Computed values

Ca2Pt7ZnP3 [I-4m2]; DFT-r2SCAN; unit-cell parameter a 4.018 Å; c-axis length 26.82 Å
Sc4Pd3In [R-3m]; DFT-r2SCAN; unit-cell parameter a 4.761 Å; c-axis length 23.30 Å
InZnRh4Sc2 [C2/m, #12]; DFT-r2SCAN; unit-cell parameter a 7.700 Å; lattice constant b 4.451 Å; c-axis length 7.716 Å; mass per unit volume 9.081 g cm⁻³; average distance from each atom to its closest neighbor 2.660 Å; average distance between In and its 8 nearest neighbours 2.749 Å
Al8Y3Ca [R3m, #160], Ni atom occupying an Al lattice site (Ni_Al) (site 3 of 4), 1/32 substitution; DFT-r2SCAN; unit-cell parameter a 5.547 Å; c-axis length 27.23 Å; average distance from the dopant site to its 6 nearest neighbors 2.653 Å; relative change in volume per atom -0.875 %
Pb2Se3 [C2/m]; rev-vdW-DF2; unit-cell parameter a 7.678 Å; lattice constant b 4.378 Å; c-axis length 9.937 Å; mass per unit volume 7.202 g cm⁻³; average distance from each atom to its closest neighbor 2.758 Å; average distance between Pb and its 6 nearest neighbours 3.062 Å
NbTaCr2C4 [R-3m, #166]; DFT-r2SCAN; unit-cell parameter a 3.116 Å; c-axis length 29.09 Å; mass per unit volume 8.672 g cm⁻³; average distance from each atom to its closest neighbor 2.151 Å; shortest nearest-neighbor distance 2.126 Å
ZrHfMg2N4 [P2/m, #10], Li atom occupying a Mg lattice site (Li_Mg) (site 1 of 2), 1/8 substitution; DFT-r2SCAN; unit-cell parameter a 5.438 Å; lattice constant b 3.199 Å; c-axis length 5.545 Å; average distance from the dopant site to its 6 nearest neighbors 2.317 Å; relative change in volume per atom -0.004 %
Ag3SiF7 [Cm, #8], Sb atom occupying a Si lattice site (Sb_Si), 1/4 substitution; DFT-PBEsol; unit-cell parameter a 8.707 Å; lattice constant b 7.166 Å; c-axis length 5.849 Å; average distance from the dopant site to its 6 nearest neighbors 1.970 Å; relative change in volume per atom 2.738 %
cubic pyrochlore calcium pyroniobate, Pt atom occupying a Nb lattice site (Pt_Nb), 1/8 substitution; DFT-r2SCAN; unit-cell parameter a 10.41 Å; average distance from the dopant site to its 6 nearest neighbors 1.982 Å; relative change in volume per atom -0.731 %
AlGa3In3As7 [Cm, #8]; DFT-r2SCAN; unit-cell parameter a 18.09 Å; lattice constant b 4.138 Å; c-axis length 10.12 Å
W5Nb3 [Im-3m, #229]; DFT-r2SCAN; unit-cell parameter a 6.422 Å
HgCdS2 [Pna2_1, #33], Au atom occupying a Hg lattice site (Au_Hg), 1/8 substitution; DFT-r2SCAN; unit-cell parameter a 7.173 Å; lattice constant b 8.335 Å; c-axis length 6.814 Å; average distance from the dopant site to its 4 nearest neighbors 2.482 Å; relative change in volume per atom -0.999 %
Al4In2P3As3 [P3m1, #156]; DFT-r2SCAN; unit-cell parameter a 4.030 Å; c-axis length 19.95 Å
MoCo3Si5 [I-4m2], Ir substituting for Co (next to 8 Si), 1 in 12; DFT-r2SCAN; unit-cell parameter a 3.813 Å; c-axis length 16.49 Å; average distance from the dopant site to its 8 nearest neighbors 2.441 Å; relative change in volume per atom 1.662 %
Ir3RhAl4 [I4/mmm], Pb substituting for Al, 1 in 16; DFT-r2SCAN; unit-cell parameter a 4.182 Å; c-axis length 12.57 Å; average distance from the dopant site to its 8 nearest neighbors 2.734 Å; relative change in volume per atom 2.830 %
NbK2FrO4 [I-42m, #121]; DFT-r2SCAN; unit-cell parameter a 6.534 Å; c-axis length 8.232 Å
ZrLi2K2Te4 [C2, #5]; DFT-r2SCAN; unit-cell parameter a 6.580 Å; lattice constant b 14.54 Å; c-axis length 6.567 Å
MnCo3Al2 [P4/mmm], Ge substituting for Al, 1 in 8; DFT-r2SCAN; unit-cell parameter a 2.859 Å; c-axis length 8.480 Å; average distance from the dopant site to its 8 nearest neighbors 2.441 Å; relative change in volume per atom 0.465 %
Zr2Hf5N7 [I4/mmm, #139], C atom occupying a N lattice site (C_N) (site 2 of 4), doped with 2.86% carbon; DFT-r2SCAN; unit-cell parameter a 3.213 Å; c-axis length 31.86 Å; average distance from the dopant site to its 6 nearest neighbors 2.248 Å; relative change in volume per atom 0.234 %
MoZr2SnS8 [C2/m, #12]; DFT-r2SCAN; unit-cell parameter a 12.16 Å; lattice constant b 7.336 Å; c-axis length 7.370 Å
AlB2-type titanium diboride, La atom occupying a Ti lattice site (La_Ti), 1/8 substitution; DFT-r2SCAN; unit-cell parameter a 3.076 Å; c-axis length 3.423 Å; average distance from the dopant site to its 12 nearest neighbors 2.583 Å; relative change in volume per atom 9.448 %
In5PdZr [P4/mmm, #123], Cu atom occupying a Pd lattice site (Cu_Pd), 1/4 substitution; DFT-r2SCAN; unit-cell parameter a 4.622 Å; c-axis length 7.242 Å; average distance from the dopant site to its 8 nearest neighbors 2.729 Å; relative change in volume per atom -0.303 %
zincblende indium phosphide [F-43m, #216], Sb atom occupying an In lattice site (Sb_In), 1/16 substitution; DFT-r2SCAN; unit-cell parameter a 5.937 Å; average distance from the dopant site to its 4 nearest neighbors 2.709 Å; relative change in volume per atom 1.528 %
LiNb3O8 [P21/c]; DFT-r2SCAN; unit-cell parameter a 7.494 Å; lattice constant b 5.025 Å; c-axis length 15.33 Å; mass per unit volume 4.987 g cm⁻³; average distance from each atom to its closest neighbor 1.892 Å; lattice angle β of the conventional cell 107.3 deg; vs measured: a = 7.459, b = 5.034, c = 15.27 Å (crystal structure determination, on the paper's own axes)
Cu3Au-type Ni3Mn, Cr atom occupying a Ni lattice site (Cr_Ni), 1/24 substitution; DFT-r2SCAN; unit-cell parameter a 3.559 Å; average distance from the dopant site to its 12 nearest neighbors 2.541 Å; relative change in volume per atom 0.934 %
AlPtRuMo5 [Pmm2, #25]; DFT-r2SCAN; unit-cell parameter a 4.918 Å; lattice constant b 4.947 Å; c-axis length 4.966 Å
Ga2S2Te [I41md], Fe substituting for Ga, 1 in 16; DFT-HSE06; unit-cell parameter a 7.162 Å; c-axis length 10.31 Å; average distance from the dopant site to its 4 nearest neighbors 2.383 Å; relative change in volume per atom 0.224 %
Bi2Ni3Te2 [C2/m, #12]; DFT-r2SCAN; unit-cell parameter a 12.46 Å; lattice constant b 4.053 Å; c-axis length 6.773 Å; mass per unit volume 9.640 g cm⁻³; average distance from each atom to its closest neighbor 2.615 Å; lattice angle β of the conventional cell 121.2 deg
Ni3Pt3Fe4Mn2 [P4mm, #99], Cu atom occupying a Ni lattice site (Cu_Ni) (site 3 of 3), doped with 16.7% copper; DFT-PBEsol; unit-cell parameter a 2.658 Å; c-axis length 21.20 Å; average distance from the dopant site to its 12 nearest neighbors 2.563 Å; relative change in volume per atom 0.434 %
AlCuRhHf [F-43m, #216], Zr atom occupying a Hf lattice site (Zr_Hf), 1/8 substitution; DFT-r2SCAN; unit-cell parameter a 6.232 Å; average distance from the dopant site to its 8 nearest neighbors 2.722 Å; relative change in volume per atom 0.273 %
Ag4Sr2SbAs3 [C222, #21], Sn atom occupying an As lattice site (Sn_As) (8-fold site), 1/9 substitution; DFT-r2SCAN; unit-cell parameter a 6.316 Å; lattice constant b 6.365 Å; c-axis length 11.66 Å; average distance from the dopant site to its 8 nearest neighbors 3.033 Å; relative change in volume per atom 1.069 %
NiRuGe4 [I4/mcm, #140], Ga atom occupying a Ge lattice site (Ga_Ge), doped with 12.5% gallium; DFT-r2SCAN; unit-cell parameter a 5.884 Å; c-axis length 10.43 Å; average distance from the dopant site to its 6 nearest neighbors 2.588 Å; relative change in volume per atom 0.173 %